First-principles data

1. ordered Sr₀.₅Ca₀.₅O (No. 166): MN15-L theoretical smallest direct gap 3.999 eV
2. C₂H₃AgClN (No. 11), P = 4.5 GPa: r2SCAN meta-GGA theoretical smallest direct gap 3.194 eV
3. InSbS3 (C2/m): DFT-LDA theoretical smallest direct gap 1.167 eV
4. CuAlS₂ (No. 194): GAM theoretical smallest direct gap 2.028 eV; vs observed: CuAlS2 (I-42d): band gap 3.5 eV (optical absorption and thermoreflectance)